Computed values

InGaS2 (space group P-6m2), +1% biaxial strain in the (0001) plane; PBE+D3(BJ); volume 24 Å³/atom
H1 I1 K1 Na1 (space group P4mm); WC; volume 31 Å³/atom
t-ZrO$_2$; LDA; volume 11 Å³/atom; vs experiment: volume 11.16 Å³/atom (diffraction)
Al1 B1 N1 Sb1 (space group Cm); r2SCAN; volume 16 Å³/atom
titanium niobium nitride Ti$_4$NbN$_5$ (space group I4/m), -3% biaxial strain in the (001) plane; GFN1-xTB (tight binding); volume 8 Å³/atom
aluminum vanadium nitride Al$_3$V$_3$N$_8$ (space group P$\bar{6}$), -1.6% uniaxial strain along [1-100]; MACE-MPA-0 (machine-learned potential); volume 13 Å³/atom
Ga3 N1 O3 (space group R$\bar{3}$m); PET-OMat-S+D3(BJ) (machine-learned potential); volume 11 Å³/atom
Ge1 O6 Si2 (space group C2), +2.4% uniaxial strain along [100]; PBE; volume 14 Å³/atom
Y3GaO6 (space group Cmc21), +0.5% uniaxial strain along [001]; MACE-MPA-0+D3(BJ) (machine-learned potential); volume 13 Å³/atom
δ2-MoN, +4.5% biaxial strain in the (0001) plane; SevenNet-0 (machine-learned potential); volume 11 Å³/atom; vs experiment: unstrained MoN (P63mc): volume 10.01 Å³/atom (diffraction)
lead indium selenide Pb$_2$In$_2$Se$_5$ (space group P$\bar{3}$m1); LDA; volume 25 Å³/atom
strontium palladium oxide Sr$_2$PdO$_3$ (space group Immm), -0.75% biaxial strain in the (100) plane; PBE; volume 15 Å³/atom; vs experiment: unstrained Sr2PdO3 (Immm): volume 15.05 Å³/atom (diffraction)
copper cadmium tin oxide Cu$_2$CdSnO$_4$ (space group C2/m), -2% biaxial strain in the (001) plane; PBEsol+U; volume 14 Å³/atom
antiperovskite Sc$_3$AlC; PBE; volume 18 Å³/atom
O9 Te1 W2 (space group Cmmm); PBE; volume 15 Å³/atom
Zr-Nb-Al compound Zr$_2$NbAl$_9$ (space group C2/m); r2SCAN; volume 17 Å³/atom
F3 N3 Sc4 (space group C2), -2% uniaxial strain along [100]; PET-MAD-S 1.6 (machine-learned potential); volume 13 Å³/atom
Ge1 Nb2 Si3 Ta2 (space group Pm); PET-OMat-S (machine-learned potential); volume 16 Å³/atom
Ta5WC6 (space group C2/m); PBEsol; volume 11 Å³/atom
yttrium scandium gallium nitride Y$_2$Sc$_2$GaN$_5$ (space group I4/mmm); PBE; volume 13 Å³/atom
cristobalite-type BAsO$_4$, +1% biaxial strain in the (110) plane; PBEsol; volume 12 Å³/atom; vs experiment: unstrained BAsO4 (I-4): volume 11.26 Å³/atom (diffraction)
niobium selenide NbSe$_2$ (space group I4$_1$/a); PBEsol; volume 23 Å³/atom; vs experiment: NbSe2 (P-6m2): volume 22.24 Å³/atom (diffraction)
barium calcium magnesium antimonide BaCaMg$_4$Sb$_4$ (space group P2/m); PBE+D3; volume 30 Å³/atom
GaBP2 (space group P3m1); SevenNet-0 (machine-learned potential); volume 16 Å³/atom